Calculated properties

- magnesium antimonide Mg3Sb2 (space group P42/nmc): r2SCAN+rVV10 volume 29 Å³/atom [experiment: Mg3Sb2 (P-3m1): volume = 26.18 Å³/atom (diffraction)]
- Ti2O3 (space group C2/m): PBEsol volume 10 Å³/atom [experiment: Ti2O3 (R-3c): volume = 10.44 Å³/atom (diffraction)]
- C5H8N2BrCl (space group Cmcm): r2SCAN+D4 volume 12 Å³/atom
- ruthenium rhodium silicide Ru3Rh2Si5 (space group P4/mmm): r2SCAN volume 13 Å³/atom
- sodium manganese iodide Na2Mn5I12 (space group P2/m): r2SCAN+U volume 36 Å³/atom
- GdCo2Ga3 intermetallic (space group P6/mmm): r2SCAN volume 16 Å³/atom
- LiEu2CuSb2 (space group Pmma): r2SCAN volume 25 Å³/atom
- LaCo2Pt3 intermetallic (space group P6/mmm): PBE volume 17 Å³/atom
- Cs2TlSbF6 (space group Fm-3m): r2SCAN volume 23 Å³/atom
- Sr2FeSbO6 (space group P21/m): r2SCAN+U volume 13 Å³/atom
- Be2(BO3)F (space group R32): r2SCAN volume 10 Å³/atom [experiment: Be2(BO3)F (C2/c): volume = 10.13 Å³/atom (diffraction)]
- half-Heusler TiPtSn: r2SCAN+rVV10 volume 20 Å³/atom [experiment: volume = 19.48 Å³/atom (diffraction)]
- USbAs (space group P4/nmm): PBE volume 24 Å³/atom [experiment: volume = 24.32 Å³/atom (diffraction)]
- Al4O3(AsO4)2 (space group P-1): PBE volume 10 Å³/atom
- BaSrMn2O6 (space group P63/mmc): r2SCAN+U volume 12 Å³/atom
- potassium nickel tin oxide KNiSnO4 (space group C2): r2SCAN+U volume 14 Å³/atom